First-principles data

Formula	Symmetry	System	Theory	Volume [Å³/atom]	observed
InSc2Ni	P4/mmm	-	DFT-r2SCAN	19.0	-
AuZn5	P-62m	-	DFT-r2SCAN	14.5	-
Ce2STeH2	P-3m1	-	MS1	19.1	-
Zn2SSe	I4_1/amd	-	PET-OMat-S (machine-learned potential)	18.0	-
PtSeO4	Cmcm	at 5 GPa	DFT-PBEsol	11.2	-
Sr2MgS3	P-3m1	-	DFT (LDA)	22.7	-
Gd2O3	P-4m2	-	DFT-PBEsol	15.9	Gd2O3 (Ia-3): volume = 15.70 Å³/atom (diffraction)
KAg3ZnC6N6	P312	-	SevenNet-0 (machine-learned potential)	20.2	-